{"compound": "ScGa2N3", "space_group": "Immm", "method": "HSE06", "theoretical smallest direct gap [eV]": 2.960}
{"compound": "KRb2CuO2", "space_group": "I4/mmm", "method": "SOGGA", "theoretical smallest direct gap [eV]": 1.100}
{"compound": "MgCd2WN4", "space_group": "I-42m", "system": "using the MgZn2WN4 cell parameters", "method": "GW (G0W0@r2SCAN)", "theoretical smallest direct gap [eV]": 3.893}
{"compound": "InAl4BAs6", "space_group": "P3m1", "method": "HSEsol+SOC", "remark": "doubtful: the gap is so narrow that the bands may be crossed or inverted", "theoretical smallest direct gap [eV]": 0.057}
{"compound": "CdInAlO4", "space_group": "Imma", "method": "SCAN0", "theoretical smallest direct gap [eV]": 4.069}
{"compound": "NaSc2BiO6", "space_group": "R3", "system": "P = 8 GPa", "method": "DD-r2SCANH", "theoretical smallest direct gap [eV]": 4.332}
{"compound": "SrMgO2", "space_group": "P4/nmm", "system": "on the lattice of BaMgO2", "method": "DD-PBE0", "theoretical smallest direct gap [eV]": 5.455}
{"compound": "Sc6WO12", "space_group": "R-3", "method": "HSE06", "theoretical smallest direct gap [eV]": 4.925}
{"compound": "SiC", "space_group": "P-6m2", "system": "+1% uniaxial strain along [11-20], other dimensions held", "method": "ωB97X", "theoretical smallest direct gap [eV]": 7.278, "expt.": "unstrained SiC (cubic, F-43m): smallest direct gap 6.0 eV (300 K)"}
{"compound": "Cd5Se3Te2", "space_group": "Imm2", "method": "HSE06", "theoretical smallest direct gap [eV]": 1.139, "expt.": "CdSe0.6Te0.4 (hexagonal, P63mc): band gap 1.55 eV (film, optical absorption)"}
{"compound": "Pt3MgO6", "space_group": "Cmmm", "method": "HSEsol", "theoretical smallest direct gap [eV]": 1.337}
{"compound": "PbSnS2", "space_group": "R-3m", "system": "(0001) plane strained biaxially by +1.5%, remaining dimensions unchanged", "method": "HSE06", "remark": "doubtful", "theoretical smallest direct gap [eV]": 0.444}
{"compound": "ScCuTe2", "space_group": "P-421m", "method": "GW (G0W0@r2SCAN)", "theoretical smallest direct gap [eV]": 1.020}
{"compound": "In3AlSb2As2", "space_group": "C2", "system": "P = 0.5 GPa", "method": "TASK", "theoretical smallest direct gap [eV]": 1.119}
{"compound": "KClF", "space_group": "I4/mmm", "method": "B1WC", "theoretical smallest direct gap [eV]": 4.571}
{"compound": "SiGe", "space_group": "R-3m", "system": "(11-20) plane strained biaxially by +3%, remaining dimensions unchanged", "method": "GFN1-xTB (tight binding)", "theoretical smallest direct gap [eV]": 0.324}
{"compound": "Ga2Al5As7", "space_group": "R3m", "method": "revTPSS", "theoretical smallest direct gap [eV]": 1.380}
{"compound": "HfSiC2", "space_group": "Cm", "system": "using the TiSiC2 cell parameters", "method": "r2SCAN-L", "remark": "doubtful: a control may not isolate what it is meant to, or may not be quite as described", "theoretical smallest direct gap [eV]": 0.891}
{"compound": "Pb2GeSe2Te", "space_group": "P3m1", "method": "PBEsol", "theoretical smallest direct gap [eV]": 0.364}
{"compound": "C2F6O3", "space_group": "P-1", "system": "at 1.5 GPa", "method": "DD-RSH-CAM", "theoretical smallest direct gap [eV]": 12.93}
{"compound": "Sc2InAlN4", "space_group": "Pm", "method": "MN15", "theoretical smallest direct gap [eV]": 4.667}
{"compound": "BiInO3", "space_group": "Pna21", "system": "(001)-plane biaxial strain: +2.4%", "method": "DD-r2SCANH", "theoretical smallest direct gap [eV]": 4.654}
{"compound": "Li2RaGeSe4", "space_group": "I-42m", "system": "+1.6% biaxial strain in the (001) plane, other dimensions held", "method": "HSE06", "theoretical smallest direct gap [eV]": 2.445, "energy relative to the unstrained cell [meV/atom]": 3.633, "mean in-plane stress, positive in tension [GPa]": 1.295}
{"compound": "Mg2SiO4", "space_group": "P-3m1", "system": "-1.2% [1-100] uniaxial strain", "method": "HSE12", "theoretical smallest direct gap [eV]": 7.235, "expt.": "unstrained Mg2SiO4 (forsterite, Pnma): band gap 8.4 eV (single crystal)"}